r²SCAN gives Cr3Si (Fm-3m) (-0.8% uniaxial strain along [001]) (remark: doubtful) a cell volume per atom of 12.0 Å3/atom. In experiments on unstrained Cr3Si (Pm-3n), the volume is 11.81 Å³/atom (diffraction).
GGA-PBEsol predicts that Mg3ZnO4 (Pm) (remark: without LO-TO splitting) has a highest optical phonon frequency at Γ of 548 cm^-1.
r²SCAN predicts that AgCo$_2$Al$_3$ (P4/mmm) has an electronic density of states near the Fermi level (within about 0.2 eV) of 0.474 states/eV per atom.
HSE06+D3 predicts that monoclinic NO2 (P21/c) (at 6 GPa) has a lowest optical phonon frequency at Γ (imaginary shown as negative) of 74.42 cm^-1.
r²SCAN gives Cd$_2$AlBiO$_6$ (R3) an electron effective mass m* of 0.22 m_e.
GGA-PBEsol predicts that zinc telluride (P6$_3$mc) (at 4 gigapascals) has a lowest optical phonon frequency at Γ (imaginary shown as negative) of 24.61 cm^-1.
r²SCAN gives Ba2CuTeO6 (I4/mmm) a calculated density of 6.856 g/cm^3.
SevenNet-0+D3(BJ) (machine-learned potential) gives Zn$_5$S$_4$Te (R3m) (remark: without LO-TO splitting) a highest optical phonon frequency at Γ of 299 cm^-1.
GFN1-xTB (tight binding) gives Ga$_2$AlP$_2$As (I$\bar{4}$m2) a cell volume per atom of 22.5 Å3/atom.
r²SCAN predicts that Cu2CdCl4 (P-42m) has a harmonic average of the effective mass of holes over crystal directions of 1.866 m_e.
r²SCAN predicts that Y$_2$Pd$_2$Ge (Immm) has a calculated density of 7.517 g/cm^3, a mean nearest-neighbor separation of 2.741 Å, a lattice parameter a of 4.396 Å, a b-axis lattice constant of 5.609 Å, a lattice parameter c of 8.300 Å and a ⟨d⟩ from the Y site to its 15 NNs of 3.276 Å.
SCAN+rVV10 predicts that Li$_3$HfZr$_2$Se$_6$ (P$\bar{3}$1m) has a heat of formation of -1.51 eV atom⁻¹.
r²SCAN predicts that BaSrCaB2O6 (Cm) has a calculated band gap of 4.63 eV.
GGA-PBEsol predicts that BeZn$_4$Se$_2$Te$_3$ (Cm) (at 3 gigapascals) has an ε(0) of 10.2.
PET-OMat-S (machine-learned potential) gives SrLa$_2$InN (P4/mmm) a shear modulus (VRH average) of 35.66 GPa, a Young's modulus E in the Hill approximation of 87.45 GPa, a c$_{11}$ of 106.0 GPa, a c$_{12}$ of 39.23 GPa, a c$_{13}$ of 27.61 GPa and a c$_{33}$ of 83.99 GPa.
r²SCAN predicts that ZnMg$_4$Se$_2$Te$_3$ (I$\bar{4}$m2) has a calculated lowest direct band-gap energy E$_{dir}$ of 2.181 eV.